Simulation summary

1. Hf4PdIn [P2/m]: HSE06 density of states within about 0.4 eV of the Fermi energy 0.525 states/eV per atom
2. Na2MnSnSe4 [I-4]: HSE06 (remark: doubtful: it relaxed to a cell whose proportions differ from the given one's by over 8%) enthalpy of formation -0.93 eV atom⁻¹
3. Al2PBi [I-42d]: PBEsol minimum optical phonon frequency ω_min at the Γ point (imaginary modes negative) 55.92 cm-1
4. Nb6RuAlC4 [P-6m2]: r2SCAN enthalpy of formation -0.59 eV atom⁻¹
5. Mg2SiO4 [P-3m1], +3.6% uniaxial strain along [11-20]: PBEsol (remark: without LO-TO splitting) maximum zone-center phonon frequency (no LO-TO splitting) 953 cm-1; vs measured: unstrained Mg2SiO4 (Fd-3m): highest zone-centre phonon 834 cm⁻¹ (Raman)
6. HgMg3STe3 [Amm2]: M06-2X calculated bandgap energy 3.65 eV
7. AgIn4 [C2/m]: r2SCAN density of states within about 0.2 eV of the Fermi energy 0.389 states/eV per atom, unscreened plasma energy averaged over polarisation directions 9.067 eV, direction-averaged ρλ 8.615 10⁻¹⁶ Ω m²
8. InGa2AlSb4 [P-42m], +2% biaxial strain in the (001) plane: r2SCAN energy difference ΔE with respect to the unstrained lattice 5.983 meV per atom, mean in-plane normal stress in the tension-positive convention 1.529 GPa
9. CoCuAl4 [R-3m]: EAM (force field) V/N 16.9 Å3/atom
10. Zn3S2Te [R3m]: HISS calculated bandgap energy 1.69 eV
11. CuAlS2 [P63/mmc]: r2SCAN+D4 minimum optical phonon frequency ω_min at the Γ point (imaginary modes negative) 22.52 cm-1, orientationally averaged electronic relative permittivity εr,∞ 6.317, static refractive index n(0) averaged over directions 2.513; vs measured: CuAlS2 (chalcopyrite, I-42d): refractive index 2.4
12. KNaCa2F2Br4 [Amm2]: PBEsol calculated bandgap energy 4.50 eV